Formula  Symmetry  Method  Average volume per atom [Å3/atom]  measured
Cd1 Sc1 Zn1 Zr1  P4mm  r2SCAN meta-GGA  20.0  -
Ag2 Cd1 S1 Sn1 Te3  Cm  vdW-DF2  35.3  -
Al1 Cu1 Rh2  P4/mmm  DFT (PBEsol)  12.8  -
Ag1 C1 N1 S1  R3m  r2SCAN meta-GGA  22.7  Ag1 C1 N1 S1 (C2/c): volume 17.71 Å³/atom (diffraction)
Ag1 Ga2 Hg1 La1  F222  DFT (PBEsol)  21.0  -
Ba2OBrI  C2/m  SevenNet-l3i5 (machine-learned potential)  40.6  -
NbGe₂ (niobium digermanide)  I4/mmm  BEEF-vdW  16.6  -
Ag1 Au1 Te2  C2/m  vdW-DF  30.9  -